crystal & symmetry & system & method & remark & result & lab value \\
\hline
BaPd2O4 & I41/a & - & r2SCAN & - & calculated density 6.73 g/cc; decomposition energy ΔEd (compound minus competing phases) 76 meV/atom; cohesive energy 4.37 eV atom⁻¹; density of states at the Fermi energy 0.46 per eV per atom & - \\
LuNbO3 & No. 46 & - & r²SCAN with independent particles and HSE06's gap & - & variation of the optical absorption onset with polarisation 1.85 eV; ε∞ (IPA) 6.73; photovoltaic efficiency limit for an absorber thickness of 500 nm 17.1 %; α(589 nm) 0.00 per μm & - \\
Bi2Sn2Sr7 & No. 166 & temperature: 900, bands: hse06, carriers: holes, doping: 19 & strained cells' levels (r²SCAN, without spin-orbit coupling) & - & valence-band deformation potential 2.1 eV & - \\
GaIrPtS2Te & No. 4 & - & HSE06 & - & theoretical minimum direct energy gap 0.87 eV; calculated density 10.12 g/cc; decomposition energy ΔEd (compound minus competing phases) 98 meV/atom & - \\
CsBeB3O6 & Pna21 & - & r2SCAN & - & εs 4.7 & - \\
Fe2NiPt(212) surface & No. 123 & - & r2SCAN & - & surface energy γ 2.28 J m-2 & - \\
C3CoN3Sr3 & No. 176 & - & Boltzmann equation in r²SCAN & - & relative coherence contribution to the lattice thermal conductivity at 300 K (BTE, r2SCAN) 12.36 %; max/min LTC anisotropy at 300 K (DFT-r2SCAN + BTE) 1.90; worst-direction phonon thermal conductivity kph at 300 K (Boltzmann transport, r2SCAN) 1.73 W/(m·K); r2SCAN Boltzmann-equation mean phonon linewidth relative to frequency at 300 K 3.56 %; r2SCAN direction-averaged lattice thermal conductivity κL at 300 K 2.26 W/(m·K) & - \\
chalcopyrite MgN2Si & No. 122 & - & r²SCAN+rVV10 & - & formation enthalpy -1.39 eV atom⁻¹ & - \\
Fe6GeS2Te6 & No. 21 & - & r²SCAN+DMFT at 600 K with a fixed double counting, paramagnetic, with an assumed rate for phonons & with mostly assumed scattering & DMFT-calculated specific electrical resistance at 600 K 345 uOhm cm; DMFT thermopower in the paramagnetic state at 600 K 23 μV/K & - \\
CrLiO2 & No. 62 & - & r²SCAN+rVV10 & - & maximum magnetic moment on an individual atom 2.36 μ_B; μ_0M_s 0.00 T; energy by which FM order is favored over the best competing order -58 meV per magnetic atom & CrLiO2 (R-3m): ordered moment = 2.68 μB (for Cr, neutron diffraction) \\
CaMgSn2Te4 & No. 99 & temperature: 300, bands: hse06, carriers: holes, doping: 19 & strained cells' levels (r²SCAN, without spin-orbit coupling) & - & valence-band deformation potential 3.7 eV & - \\
Al2HfS4 & No. 156 & - & r²SCAN+rVV10 & - & calculated density 3.84 g/cc; decomposition energy ΔEd (compound minus competing phases) 51 meV/atom; cohesive energy 5.13 eV atom⁻¹ & - \\